crystal	space group	case	theory	result	measured
potassium bismuth vanadium oxide K3Bi2V3O12	C2/c	(010) facet	r²SCAN	ionization energy 5.3 eV	-
W2Se3S	P-6m2	-	r2SCAN+rVV10	density 8.81 g/cm³; energy above competing phases 10 meV/atom; cohesive energy 5.34 eV/atom	-
ordered Mg0.5Hg0.5Te	I-42d	-	r2SCAN+rVV10	shear modulus 13 GPa; Young's modulus 35 GPa	-
intermetallic CoPt8	I4/mmm	j: 0.5, double counting: fixed, bands: r2scan, kelvin: 600	r2SCAN+DMFT at 600 K with J = 0.5 eV and a fixed double counting	resistivity's change with a tenth of the assumed scattering rate 59 %	-
niobium lead bismuth telluride Nb3Pb4BiTe2	P4/mmm	-	r2SCAN+rVV10	energy of formation -0.2 eV/atom	-
Ni20Mg2GeB6	Fm-3m	-	r²SCAN	density 7.91 g/cm³; energy above competing phases 6 meV/atom; cohesive energy 5.02 eV/atom; states at Fermi level 0.42 per eV per atom	-
metaboric acid	P1	-	r²SCAN	volume 7 Å³/atom	HBO2 (P21/c): volume 8.88 Å³/atom (diffraction)
Li3CaSbO5	P-1	(11-1) surface	r²SCAN	ionization energy 5.7 eV	-